Computed values

When a neutral Ag vacancy defect (VAg) (5-fold site) in LaAg₂Al₂ [P4/nmm] (40-atom supercell, elemental reference states) is calculated with r2SCAN, the formation energy is 1.07 eV.
We ran r²SCAN+SOC on VMo₈ [I4/mmm] and found that its density of states within about 0.2 eV of the Fermi level is 0.513 states/eV per atom.
We ran HISS on a 2D sheet of SbBO₃ and found that its calculated widest gap near the Fermi level is 5.665 eV and its calculated gap between filled and empty levels is 5.665 eV.
When BaCuAlSi2 [I-4m2] is calculated with PET-MAD-S 1.6 (machine-learned potential), the bulk modulus is 71 GPa.
We ran PBEsol on Ba2SnTeS6 [Pmn21] and found that its mean distance from Sn to its 3 nearest neighbours is 2.518 Å.
When CaCo₂As₂(101) [I4/mmm] (t_film = 3.7 Å) is calculated with PBEsol, the surface energy is 1.18 J/m².
We ran PBEsol on a neutral Co self-interstitial (Coᵢ) in CaCoF₅ [C2/c] (periodic cell with 28 atoms) (remark: not the ground state) and found that its net spin moment of the cell is 17 μB and its largest spin moment on one atom is 2.914 μB.
We ran PET-MAD-S 1.6 (machine-learned potential) on Cu₃AgAl₃ [P1] and found that its bulk modulus is 107 GPa.
We ran PBEsol on CaLaCo₄As₄(101) [P4/mmm] (t_film = 11.1 Å) and found that its surface energy is 1.21 J/m².
When Ru at the Ir position (RuIr) in CaIr₂Ge₂ [I4/mmm] (1 out of 10) is calculated with r²SCAN+SOC, the density of states within about 0.4 eV of the Fermi level is 0.305 states/eV per atom.
When In0.6Al0.4P (alloy, P63mc) is measured, the band gap is 2.23 eV (nanostructure, 300 K, photoluminescence). When ordered In₀.₆Al₀.₄P [I-4m2] is calculated with RS-DDH, the calculated band gap is 2.00 eV.
When neutral Si on the Pt site (SiPt) (site 4 of 4) in TiPt₄Pd₃Si₈ [Pm] (32-atom supercell, elemental reference states) is calculated with LAK (remark: doubtful: it includes the strain energy of another functional's geometry), the formation energy is 3.15 eV.